Calculated properties

| formula | space group | case | theory | V/N [A^3/atom] | measured |
|---|---|---|---|---|---|
| tetragonal LuB₂C₂ | P4/mbm | - | r²SCAN+rVV10 | 9.6 | volume 9.76 Å³/atom (diffraction) |
| orthorhombic Na₇H₂P₃O₁₂ | Pmn2₁ | - | DFT-r2SCAN | 12.7 | - |
| monoclinic PtSi₂As₂ | Cc | - | DFT-r2SCAN | 18.9 | - |
| cubic Ta₃ScC₄ | Pm-3m | - | DFT-PBEsol | 11.1 | - |
| tetragonal VLi₂NaO₄ | I-42m | - | r²SCAN+rVV10 | 11.0 | - |
| Ca2AgTcO6 | P21/c | - | DFT-r2SCAN | 12.5 | - |
| monoclinic NiCuS₄ | P2₁/c | - | DFT-r2SCAN | 15.7 | - |
| tetragonal PtLi₂H₂ | I4/mmm | - | vdW-DF-cx | 9.8 | - |
| monoclinic Y₂O₃ | - | - | DFT-r2SCAN | 13.8 | Y2O3 (Ia-3): volume 14.81 Å³/atom (diffraction) |
| cubic TcTaSr₂O₆ | Fm-3m | - | DFT-r2SCAN | 12.8 | - |
| LiF | P63/mmc | - | DFT-r2SCAN | 8.3 | LiF (Fm-3m): volume 8.17 Å³/atom (diffraction) |
| monoclinic AgMoO₆As | P2₁/c | - | DFT-r2SCAN | 13.4 | - |
| cubic NbZn₃N₄ | P-43m | - | DFT-r2SCAN | 12.3 | - |
| hexagonal V₆Ra₁₀O₂₅ | P-6 | - | DFT-r2SCAN | 19.6 | - |
| monoclinic NbCuTe₂ | P2₁/m | - | r²SCAN+rVV10 | 22.3 | - |
| tetragonal TlBF₄ | I4₁/amd | - | DFT-HSE06 | 16.2 | TlBF4 (Pnma): volume 16.17 Å³/atom (diffraction) |
| trigonal Bi₂Te₃ | P-3m1 | - | r²SCAN+rVV10 | 35.7 | Bi2Te3 (R-3m): volume 33.87 Å³/atom (diffraction) |
| monoclinic Na₅Ir₂HF₁₂ | C2 | no spin | DFT-r2SCAN | 12.9 | - |
| orthorhombic WLa₂O₆ | P2₁2₁2₁ | - | DFT-r2SCAN | 14.9 | WLa2O6 (Pmn21): volume 15.04 Å³/atom (298 K, diffraction) |
| rhombohedral CuLiBrCl | R3m | - | r²SCAN+D4 | 21.4 | - |
| Sc2ON | Fd-3m | - | DFT-r2SCAN | 11.2 | - |
| hexagonal Ra₂Na₃K | P6₃/mmc | - | DFT-r2SCAN | 55.8 | - |
| half-Heusler CoTiSb | - | - | DFT-r2SCAN | 16.7 | - |
| trigonal K₃NaS₄O₆ | P-3m1 | - | DFT-HSE06 | 20.4 | - |
| BaRhPdPt3 | P-6m2 | - | DFT-r2SCAN | 18.9 | - |
| orthorhombic Au₂Tl₂SiS₄ | Ibam | - | DFT-r2SCAN | 24.7 | - |
| rhombohedral Au₃Rh₃Ac₄Y₅ | R3 | - | DFT-r2SCAN | 28.1 | - |
| hexagonal W₃Ba₂As₃ | P-6m2 | - | r²SCAN+rVV10 | 24.0 | - |
| LiCa2Mg3 | P63/mmc | - | DFT-r2SCAN | 28.1 | - |
| tetragonal Au₃SrGe | P4/nmm | - | DFT-r2SCAN | 22.1 | volume 21.52 Å³/atom (110 K, diffraction) |
| orthorhombic CsGeBr₂Cl | Cmcm | - | r²SCAN+rVV10 | 32.0 | - |
| monoclinic Ti₂BaO₅ | C2/m | - | r²SCAN+rVV10 | 12.6 | volume 12.68 Å³/atom (diffraction) |